Computed values

With GGA-PBE, we obtain for Ga2PSb (P3m1) an average volume per atom of 25 Å3/atom.

With GGA-PBEsol, we obtain for ordered SnS0.5Se0.5 (R-3m) an average volume per atom of 25 Å3/atom.

Calculations on Hf2PS2Cl (Pm) with SevenNet-l3i5+D3(BJ) (machine-learned potential) yield an average volume per atom of 22 Å3/atom.

With GGA-PBEsol, we obtain for Cs3Rb3Cl3IBr2 (Cmm2) an average volume per atom of 35 Å3/atom.

With PET-OMAD-S (machine-learned potential), we obtain for YInSc4Ga2N8 (C222) an average volume per atom of 11 Å3/atom.

With GGA-PBEsol, we obtain for In10Sb3PAs6 (P1) an average volume per atom of 30 Å3/atom.

With PBE+D3(BJ), we obtain for HfSSe (P3m1) an average volume per atom of 23 Å3/atom.

Calculations on ZrSi2N4 (P2_1/m) with MACE-MPA-0+D3(BJ) (machine-learned potential) yield an average volume per atom of 12 Å3/atom.

Calculations on Cu3Al (Pmmn) with EAM (force field) yield an average volume per atom of 12 Å3/atom.

With MACE-MPA-0 (machine-learned potential), we obtain for CaMgGe4O10 (P1) an average volume per atom of 11 Å3/atom.

Calculations on Si2GeN4 (P2_1/m) with LDA yield an average volume per atom of 11 Å3/atom.

Calculations on L12 PtAu3 (Pm-3m) with PET-OMAD-S (machine-learned potential) yield an average volume per atom of 16 Å3/atom.

Calculations on Sr2ZrTiO6 (P4mm) with r²SCAN yield an average volume per atom of 13 Å3/atom.

With PET-OMAD-S (machine-learned potential), we obtain for geikielite (magnesium titanate) an average volume per atom of 10 Å3/atom. Experiment gives it a volume of 10.25 Å³/atom (diffraction).

Calculations on Ge3Sn2SiN8 (Pm) with GGA-PBEsol yield an average volume per atom of 13 Å3/atom.

With MACE-MPA-0 (machine-learned potential), we obtain for Ga-jadeite (NaGaSi2O6) an average volume per atom of 11 Å3/atom. When it is measured, the volume is 10.40 Å³/atom (110 K, diffraction).

Calculations on Ag5NiSn2 (Pmm2) with PET-OMat-S (machine-learned potential) yield an average volume per atom of 18 Å3/atom.

With GGA-PBEsol, we obtain for ordered Al0.75In0.25As (P-43m) an average volume per atom of 24 Å3/atom.

Calculations on Al5In3Ga4As12 (P1) with PET-OMat-S (machine-learned potential) yield an average volume per atom of 25 Å3/atom.

Calculations on TiTaCoAl3 (Amm2) with MACE-MPA-0 (machine-learned potential) yield an average volume per atom of 15 Å3/atom.

Calculations on Ag2Se (silver selenide) (Cmcm) with LDA yield an average volume per atom of 21 Å3/atom. When Ag2Se (P212121) is measured, the volume is 19.86 Å³/atom (290 K, diffraction).

With GGA-PBEsol, we obtain for Ti4CN3 (R-3m) an average volume per atom of 9 Å3/atom.

Calculations on YBiV2O8 (I-4m2) with PET-OMAD-S (machine-learned potential) yield an average volume per atom of 14 Å3/atom.

With r²SCAN, we obtain for HfSnO4 (Pmma) an average volume per atom of 20 Å3/atom.